compound & space group & system & functional & remark & result & experimental value \\
\hline
tetragonal Nb8Au & I4/mmm & - & DFT (PBEsol) & - & wavenumber of the lowest-lying optical phonon at the Brillouin zone centre (negative if imaginary) 98.35 1/cm & - \\
rhombohedral LaCuO3 & R-3c & - & MS-B86bl & - & computed band gap 0.00 eV & - \\
triclinic BeZnSi2As4 & P1 & - & DFT (r2SCAN) & - & formation energy per atom -0.28 eV per atom & - \\
tetragonal SrCuSF & P4/nmm & under uniaxial strain of -3.6% in the [001] direction & DFT (r2SCAN) & - & computed Eg^dir 2.158 eV & unstrained SrCuSF (P4/nmm): band gap 3.1 eV \\
orthorhombic InAl3P3Sb & Pmm2 & - & DFT (LDA) & doubtful & hole conductivity effective mass (directional harmonic mean) 0.241 m_e & - \\
Ga5P3As2 & C2 & - & DFT (r2SCAN) & - & hole conductivity effective mass (directional harmonic mean) 0.189 m_e & - \\
tetragonal Nb4CrOsB4 & P4/m & - & hybrid DFT (HSE06) & - & volume per atom 11.5 Å^3/atom & - \\
Zr10Cu4InGa & Cmmm & at 5 GPa & MACE-MPA-0 (machine-learned potential) & - & volume per atom 18.5 Å^3/atom & - \\
Pb3SnZn2Te6 & P3m1 & - & AM05 & - & formation energy per atom -0.25 eV per atom & - \\
tetragonal CoPt2Ni5 & I4/mmm & under uniaxial strain of +0.75% in the [001] direction & DFT (r2SCAN) & - & volume per atom 12.0 Å^3/atom & - \\
monoclinic V10Ru & C2/m & - & hybrid DFT (HSE06) & - & computed band gap 0.00 eV & - \\
orthorhombic Ta3ReS6Se2 & Imm2 & under biaxial strain of +3% in the (010) plane, other dimensions fixed & HSE06+D3(BJ) & - & density of states within about 0.4 eV of the Fermi energy 0.304 states/eV per atom & - \\
monoclinic AlBNP & C2/m & - & r2SCAN+rVV10 & - & volume per atom 12.7 Å^3/atom & - \\
orthorhombic V2NiRh & Cmcm & - & hybrid DFT (HSE06) & - & density of states within about 0.2 eV of the Fermi energy 0.499 states/eV per atom & - \\
hexagonal CsAs4N3O6 & P6/mmm & +5.4% [1-100]/[11-20] shear strain & DFT (r2SCAN) & - & elastic strain energy 6.746 meV/atom; shear stress component 2.267 GPa & - \\
tetragonal TiMoHfO9 & P4mm & - & DFT (PBEsol) & - & volume per atom 14.8 Å^3/atom & - \\